Calculated properties

With r2SCAN+D3, we obtain for Li3VO4 [Pmn21] a volume of 10.2 Å3/atom. As measured, it has a volume of 10.65 Å³/atom (diffraction).

With r2SCAN, we obtain for BaTiFeAs₂ [P3m1] a volume of 23.7 Å3/atom.

With HSE06, we obtain for GeCl₂ [Fdd2] a calculated smallest direct gap of 4.43 eV.

With r2SCAN+rVV10, we obtain for CuHg2AsSe4 [Cmc21] a mass density of 7.08 g/cm3, a signed distance to the hull of all other phases (positive above) of 22 meV per atom and an E_coh of 2.62 eV atom⁻¹.

With r2SCAN, we obtain for Sr₃Cr₂W₂O₁₂ [R3m] a mass density of 6.60 g/cm3, a signed distance to the hull of all other phases (positive above) of 29 meV per atom and an E_coh of 6.06 eV atom⁻¹.

With r2SCAN+rVV10, we obtain for CsNaSnSeS [Pnma] an E_f of -1.07 eV atom⁻¹.

With r2SCAN+rVV10, we obtain for KCrVO₆ [P2₁] a bulk modulus B0 of 39 GPa.

Calculations on Cu₂B₂S₃ [C2/m] with PBE yield a mass density of 3.76 g/cm3, a signed distance to the hull of all other phases (positive above) of 41 meV per atom and an E_coh of 4.37 eV atom⁻¹.